We ran optB86b-vdW on antifluorite K2Se and found that its lattice constant a is 7.633 Å. As measured, it has a = 7.676 Å (diffraction).
When gamma-CuI (space group F-43m) is calculated with r²SCAN-L, the lattice constant a is 6.051 Å. When CuI (F-43m) is measured, a = 6.04 Å (zincblende (B3), 298 K).
When triclinic K2B4O7 (space group #2) is calculated with B3LYP, the lattice constant a is 6.551 Å, the lattice parameter b is 9.783 Å, the length of lattice vector c is 10.505 Å, the unit cell angle ∠(b, c) is 89.01 deg, the lattice angle β is 77.49 deg and the unit-cell parameter γ is 79.10 deg.
When tetragonal CeCoIn5 (space group #123) is calculated with PBE0, the lattice constant a is 4.698 Å and the length of lattice vector c is 7.542 Å. As measured, CeCoIn5 (P4/mmm) has a = 4.601, c = 7.54 Å (diffraction).
When Cs2SnI6 (space group Fm-3m) is calculated with rVV10, the lattice constant a is 11.657 Å. Experiment gives it a = 11.628 Å (cubic vacancy-ordered perovskite, powder XRD).
When calcite-type CoCO3 is calculated with rVV10, the lattice constant a is 4.699 Å and the length of lattice vector c is 14.911 Å. In experiments on it, a = 4.658, c = 14.958 Å (calcite type (cobalticalcite), 299 K, X-ray diffraction).
We ran rev-vdW-DF2 on beta-GaS (space group #194) and found that its lattice constant a is 3.611 Å and its length of lattice vector c is 15.579 Å. Measurements on it find a = 3.585, c = 15.5 Å (hP8).
We ran PBE0 on Cd4As2Br3 (space group Pa-3) and found that its lattice constant a is 12.845 Å. In the lab, Cd4As2Br3 (Pa-3) shows a = 12.625 Å (150 K, diffraction).
We ran GGA-PBE on Co2Al5 (space group P63/mmc) and found that its lattice constant a is 7.675 Å and its length of lattice vector c is 7.588 Å. As measured, it has a = 7.68 Å (hP28).
When full-Heusler Ni2HfSn (space group Fm-3m) is calculated with OFR2, the lattice constant a is 6.203 Å. As measured, it has a = 6.237 Å (AlCu2Mn type, powder).
When cubic Yb2Ti2O7 (space group #227) is calculated with vdW-DF-cx, the lattice constant a is 10.017 Å. Experimentally, it has a = 10.091 Å (diffraction).
We ran GGA-PBE on B33 ZrPd and found that its lattice constant a is 3.373 Å, its lattice parameter b is 10.419 Å and its length of lattice vector c is 4.384 Å.
When cementite-type Pd3Si is calculated with r²SCAN+rVV10, the lattice constant a is 5.784 Å, the lattice parameter b is 7.533 Å and the length of lattice vector c is 5.264 Å. Experiment gives it a = 5.735, b = 7.555, c = 5.26 Å (diffraction, on the paper's own axes).
We ran revPBE on hexagonal Fe2BP3O12 (space group #176) and found that its lattice constant a is 8.235 Å and its length of lattice vector c is 7.613 Å. As measured, it has a = 8.035, c = 7.416 Å (hexagonal, single crystal).
When K2ZnSn2Se6 (space group P4/ncc) is calculated with HSE06, the lattice constant a is 8.403 Å and the length of lattice vector c is 19.748 Å. In the lab, K2ZnSn2Se6 (P4/ncc) shows a = 8.151, c = 19.57 Å (293 K, diffraction).
When cubic ScPd (space group #221) is calculated with rev-vdW-DF2, the lattice constant a is 3.286 Å. In the lab, it shows a = 3.283 Å (experimental lattice constant quoted from earlier work).
We ran GGA-PBEsol on tetragonal Tl2TeBr6 (space group #128) and found that its lattice constant a is 7.237 Å and its length of lattice vector c is 10.988 Å. When it is measured, a = 7.468 Å (X-ray powder diffraction).
We ran r²SCAN on Sr2Si5N8 (space group Pmn21) and found that its lattice constant a is 5.707 Å, its lattice parameter b is 6.834 Å and its length of lattice vector c is 9.331 Å.
When PbFCl-type SrClF is calculated with revPBE+D3, the lattice constant a is 4.137 Å and the length of lattice vector c is 7.011 Å. Experiment gives it a = 4.11 Å (E0_1 type).
When CsDyCdSe3 (space group Cmcm) is calculated with PBE+D3, the lattice constant a is 4.226 Å, the lattice parameter b is 15.869 Å and the length of lattice vector c is 11.015 Å. Experimentally, CsDyCdSe3 (Cmcm) has a = 4.242, b = 15.827, c = 11.083 Å (153 K, diffraction, on the paper's own axes).
When tetragonal Na2Ti2As2O (space group #139) is calculated with GGA-PBE, the lattice constant a is 4.073 Å and the length of lattice vector c is 15.405 Å. Experimentally, Na2Ti2As2O (I4/mmm) has a = 4.081, c = 15.331 Å (anti-K2NiF4 type, 310 K, powder neutron diffraction).
When tetragonal TlInTe2 (space group I4/mcm) is calculated with optB88-vdW, the lattice constant a is 8.608 Å and the length of lattice vector c is 7.300 Å. Experiment gives it a = 8.494, c = 7.181 Å (diffraction).
We ran BLYP on orthorhombic BiTaO4 and found that its lattice constant a is 5.818 Å, its lattice parameter b is 12.059 Å and its length of lattice vector c is 5.107 Å. Experiment gives BiTaO4 (Pnna) a = 5.638, b = 11.773, c = 4.961 Å (diffraction, on the paper's own axes).
When monoclinic Ba2TiO4 (space group #14) is calculated with rVV10, the lattice constant a is 6.186 Å, the lattice parameter b is 7.724 Å, the length of lattice vector c is 11.922 Å and the lattice angle β is 117.50 deg.
We ran BLYP on calcite-type FeBO3 (space group #167) and found that its lattice constant a is 4.695 Å and its length of lattice vector c is 14.853 Å. In experiments on it, a = 4.628, c = 14.488 Å (calcite type, 298 K, X-ray powder diffraction).
We ran LAK on Hf2SnC MAX phase (space group #194) and found that its lattice constant a is 3.367 Å and its length of lattice vector c is 14.523 Å. As measured, it has a = 3.32, c = 14.39 Å (211 MAX phase).
When tetragonal La2O2Te (space group #139) is calculated with GGA-PBE, the lattice constant a is 4.138 Å and the length of lattice vector c is 13.211 Å. Experimentally, it has a = 4.119, c = 13.085 Å (powder X-ray diffraction).
We ran revPBE on orthorhombic CsSnI3 (space group #62) (remark: it relaxed far from the starting structure) and found that its lattice constant a is 9.067 Å, its lattice parameter b is 12.751 Å and its length of lattice vector c is 8.933 Å. In experiments on CsSnI3 (Pnma), a = 10.35, b = 4.763, c = 17.684 Å (300 K, X-ray diffraction, on the paper's own axes).
We ran revTPSS on rhombohedral ReCl3 (space group #166) (remark: it relaxed far from the starting structure) and found that its lattice constant a is 10.230 Å and its length of lattice vector c is 27.907 Å. As measured, it has a = 10.27, c = 20.37 Å.
We ran PBE0 on YTe3 (space group Cmcm) and found that its lattice constant a is 4.295 Å, its lattice parameter b is 26.263 Å and its length of lattice vector c is 4.319 Å.
We ran r²SCAN+D4 on rhombohedral CsGeBr3 (space group #160) and found that its lattice constant a is 7.888 Å and its length of lattice vector c is 9.987 Å. Experimentally, CsGeBr3 (R3m) has a = 7.899, c = 9.998 Å (powder X-ray diffraction).
We ran rVV10 on monoclinic K3YF6 and found that its lattice constant a is 6.296 Å, its lattice parameter b is 6.583 Å, its length of lattice vector c is 10.800 Å and its lattice angle β is 124.11 deg. When it is measured, a = 6.338, b = 6.543 Å (single crystal, single-crystal X-ray diffraction, on the paper's own axes).